Simulation summary

compound	space group	system	method	remark	result	measured
Ta3Nb2VN6	P-6, #174	under uniaxial strain of -0.5% in the [0001] direction	DFT-PBE	-	mean atomic volume 11.2 Å³ per atom	-
Ta2O5	C2/m, #12	under uniaxial strain of -0.8% in the [010] direction	DFT-PBEsol	-	strain energy 0.149 meV per atom; stress along the uniaxial loading direction (positive for tension) -0.527 GPa	-
TaVO5	P1, #1	lattice fixed to that of TaNbO5	AM05	doubtful	hole effective mass mh* harmonically averaged over directions 2.309 m_e	-
Sn4SSe7	P3m1, #156	-	rev-vdW-DF2	-	calculated bandgap 0.38 eV	-
NiFe	Pm-3m, #221	-	WC	-	magnetization M 1.75 μB/atom	Fe0.5Ni0.5 (alloy, Fm-3m): saturation moment per atom = 1.69 μB (experimental value quoted from Swartzendruber et al.)
TaW5Mo2	Pm, #6	under biaxial strain of +1% in the (010) plane	DFT-PBEsol	-	lattice constant a 2.770 Å; b 4.427 Å; cell length c 10.46 Å; mass density 16.78 g cm⁻³; average distance from each atom to its closest neighbor 2.726 Å; min. W–1NN distance 2.720 Å	-
Ta3Co8Al	C2/m, #12	-	DFT (LDA)	-	average DOS within approximately ±0.4 eV of the Fermi level 0.714 states/eV per atom	-
AuBiNF	P3m1, #156	-	GW (G0W0 from PBE)	-	calculated lowest direct bandgap 1.218 eV	-